{"formula": "Zr₃SiO₈", "sg": "Amm2, no. 38", "xc": "SevenNet-l3i5 (machine-learned potential)", "volume [Å^3/atom]": 11.4}
{"formula": "TaBiSr₂O₆", "sg": "P4/mmm, no. 123", "xc": "PBEsol", "volume [Å^3/atom]": 15.1}
{"formula": "Pt₂NCl", "sg": "P-4m2, no. 115", "case": "biaxially strained by +1.6% in the (001) plane", "xc": "LAK", "volume [Å^3/atom]": 16.8}
{"formula": "NiCo₈Nb₂Ta", "sg": "Pmm2, no. 25", "xc": "PBE", "volume [Å^3/atom]": 12.1}
{"formula": "SnSi3C4", "sg": "P3m1", "xc": "MACE-MPA-0 (machine-learned potential)", "volume [Å^3/atom]": 11.9}
{"formula": "AlGaTi₂", "sg": "Pmmm, no. 47", "case": "biaxially strained by -2% in the (001) plane", "xc": "PBE", "volume [Å^3/atom]": 15.7}
{"formula": "In₄CdAs₄S", "sg": "R3m, no. 160", "xc": "r2SCAN", "volume [Å^3/atom]": 28.0}
{"formula": "IrCo2", "sg": "P3m1", "xc": "PBE", "volume [Å^3/atom]": 12.4}
{"formula": "SnGe", "sg": "F-43m", "case": "at 1 GPa", "xc": "PBEsol", "volume [Å^3/atom]": 28.0}
{"formula": "Cu₅Ir", "sg": "R-3m, no. 166", "xc": "PBEsol", "volume [Å^3/atom]": 12.9}
{"formula": "Co", "sg": "Fm-3m", "case": "+0.5% uniaxial strain along [111]", "xc": "MEAM (force field)", "volume [Å^3/atom]": 11.1, "observed": "unstrained Co (Fm-3m): volume 11.13 Å³/atom (291 K, diffraction)"}
{"formula": "body-centered cubic Ag", "xc": "optB88-vdW", "volume [Å^3/atom]": 18.4, "observed": "Ag (Fm-3m): volume 17.06 Å³/atom (diffraction)"}
{"formula": "gamma′-AlNi₃", "sg": "Pm-3m, no. 221", "case": "16 GPa", "xc": "PBEsol", "volume [Å^3/atom]": 10.2}
{"formula": "SiGe", "sg": "P3m1, no. 156", "xc": "PBEsol", "volume [Å^3/atom]": 21.2}
{"formula": "Ga₃Nd", "sg": "Pm-3m, no. 221", "case": "biaxially strained by -1.6% in the (001) plane", "xc": "PET-OMat-S (machine-learned potential)", "volume [Å^3/atom]": 21.1}
{"formula": "cubic ZrBaO₃", "sg": "Pm-3m, no. 221", "case": "3 GPa", "xc": "rigid-ion Morse (force field)", "volume [Å^3/atom]": 14.5, "observed": "ZrBaO3 (Pm-3m) at ambient pressure: volume 14.73 Å³/atom (diffraction)"}